Calculated properties

CuAu-ordered Ga0.5Al0.5As in P-4m2
functional: PBEsol
density: 4.486 g/cm³
mean nearest-neighbor separation: 2.456 Å
a-axis length: 4.014 Å
unit cell dimension c: 5.664 Å
shortest distance between gallium and a neighbouring atom: 2.457 Å

L10 FeNi in P4/mmm, at 15 GPa
functional: SevenNet-l3i5 (machine-learned potential)
cell volume per atom: 10.4 Å3/atom
observed: FeNi (P4/mmm) at ambient pressure: volume 11.49 Å³/atom (diffraction)

ilmenite-type LiNbO3
functional: GLLB-SC
theoretical direct gap E_g,dir: 6.567 eV
observed: LiNbO3 (R3c): smallest direct gap 3.8 eV (single crystal, optical absorption)

monoclinic GePt3Si3Ti in Pm
functional: PBE
theoretical band gap E_g: 0.00 eV

cubic BiPtY in F-43m, uniaxial strain ∥ [001]: +1.6%
functional: PBEsol
cell volume per atom: 24.6 Å3/atom

Mo4Ag in Fmmm, +3% uniaxial strain along [010]
functional: EAM (force field)
energy difference ΔE with respect to the unstrained lattice: 11.45 meV atom⁻¹
stress along the uniaxial loading direction (positive for tension): 7.599 GPa

Br2GeLa2, two-dimensional (2D) nanosheet, +1.6% equibiaxial in-plane strain
functional: LDA (VWN)
theoretical direct gap E_g,dir: 0.558 eV

monoclinic O6Si2Ti in C2, (001) plane strained biaxially by -1%
functional: PBE
theoretical direct gap E_g,dir: 4.311 eV

trigonal Ag3O2Rb in P-3m1
functional: PBEsol
remark: doubtful: it includes the strain energy of another functional's geometry
formation energy: -0.36 eV per atom

cubic HfO3Pb
functional: rVV10
Poisson's ratio (Hill): 0.277
polycrystalline longitudinal sound velocity: 5.353 km/s
polycrystalline transverse sound velocity: 2.972 km/s
θ_D from the mean sound velocity: 404.7 K

tetragonal Cl2CsITi in P4/mmm, uniaxial strain ∥ [100]: -0.75%
functional: PBEsol
unit cell dimension c: 5.689 Å
density: 4.307 g/cm³
mean nearest-neighbor separation: 2.802 Å
smallest first-neighbour distance of titanium: 2.516 Å
maximum first-shell Ti–neighbour separation r_max: 2.845 Å
mean transverse normal strain: 0.296 %

trigonal F6Li2Sn in P-31m, +1% [11-20] uniaxial strain, lateral dimensions fixed
functional: PBE
minimum optical phonon frequency ω_min at the Γ point (imaginary modes negative): 164.1 1/cm
mean electronic dielectric constant ε_∞: 2.240
isotropically averaged refractive index n(λ → ∞): 1.497

tetragonal Ge2N4Si in I-42d, (001) plane strained biaxially by -1%
functional: MACE-MPA-0 (machine-learned potential)
energy difference ΔE with respect to the unstrained lattice: 1.981 meV atom⁻¹
mean in-plane normal stress in the tension-positive convention: -2.790 GPa

CuAu-ordered Ga2SbAs in P-4m2, +1% biaxial strain in the (001) plane
functional: PBE
energy difference ΔE with respect to the unstrained lattice: 1.271 meV atom⁻¹
mean in-plane normal stress in the tension-positive convention: 0.820 GPa

Cu5Pt3 in P-6m2
functional: SevenNet-0 (machine-learned potential)
incompressibility: 165 GPa

orthorhombic OSn in Pmn21
functional: PBE+D3(BJ)
a-axis length: 3.351 Å
density: 6.034 g/cm³
mean nearest-neighbor separation: 2.153 Å
smallest first-neighbour distance of oxygen: 2.153 Å
observed: OSn (P4/nmm): density 6.45 g/cm³ (given as specific gravity)

ScInGaAlO6 in R3, +1.5% biaxial strain in the (0001) plane
functional: MACE-MPA-0 (machine-learned potential)
cell volume per atom: 11.1 Å3/atom

hexagonal CCr in P-6m2, lattice fixed to that of MoC
functional: PBEsol
theoretical band gap E_g: 0.00 eV

SnSi3C2Ge2 in R3m
functional: GFN1-xTB (tight binding)
density of states within about 0.2 eV of the Fermi energy: 0.218 states/eV per atom

Ti3Hf2Nb3Si8 in Pmm2
functional: PBE
cell volume per atom: 15.9 Å3/atom

tetragonal InN2Y in P4/mmm, at 3 GPa
functional: PBEsol
cell volume per atom: 13.3 Å3/atom

Pt5Pd3Pb2Ge2 in Pmm2, at 4.5 GPa
functional: PBE
density: 14.84 g/cm³
mean nearest-neighbor separation: 2.584 Å
mean first-shell distance at the Pt site: 2.892 Å

SnGeSi14 in P-42m
functional: PBE
orientationally averaged effective hole mass (harmonic average): 0.210 mₑ

chalcopyrite AgInSe2
functional: r²SCAN
minimum optical phonon frequency ω_min at the Γ point (imaginary modes negative): 24.26 1/cm

BaCrSb2 in I4/mmm, -2.25% uniaxial strain along [001], other dimensions held
functional: PBEsol
density of states within about 0.2 eV of the Fermi energy: 0.751 states/eV per atom
largest local magnetic moment (spin contribution): 2.963 μB
energy difference ΔE with respect to the unstrained lattice: 3.022 meV atom⁻¹
stress along the uniaxial loading direction (positive for tension): -1.487 GPa

CdZnW2O8 in P2
functional: PBE
m_e*: 1.72 mₑ

hexagonal NSc in P63/mmc, P63/mmc starting geometry
functional: PBE
formation energy: -1.66 eV per atom
observed: NSc (Fm-3m): formation enthalpy -75 kcal/mol, or -1.63 eV/atom (298 K)

tetragonal ordered InTe0.5Se0.5 in P4/mmm
functional: LDA
minimum optical phonon frequency ω_min at the Γ point (imaginary modes negative): -40.87 1/cm

tetragonal SnTe4Zn3 in P4/mmm, at 2 GPa
functional: LDA
cell volume per atom: 23.6 Å3/atom

Al4AsSb3 in P-4m2
functional: PET-MAD-S 1.6 (machine-learned potential)
G_H: 31.01 GPa
E_VRH: 78.15 GPa
elastic stiffness constant C11: 100.4 GPa
elastic stiffness constant C12: 21.51 GPa
elastic stiffness constant C13: 40.52 GPa
elastic stiffness constant C33: 82.98 GPa

monoclinic SSeW in Cm, (100) plane strained biaxially by -0.8%
functional: GFN1-xTB (tight binding)
orientationally averaged effective hole mass (harmonic average): 0.773 mₑ
energy difference ΔE with respect to the unstrained lattice: 1.576 meV atom⁻¹
mean in-plane normal stress in the tension-positive convention: -1.796 GPa

orthorhombic AuCl6Cs2In in Pmn21, at 2 GPa
functional: PBE
maximum first-shell Cl–neighbour separation r_max: 2.716 Å
ΔV/V_0: -12.98 %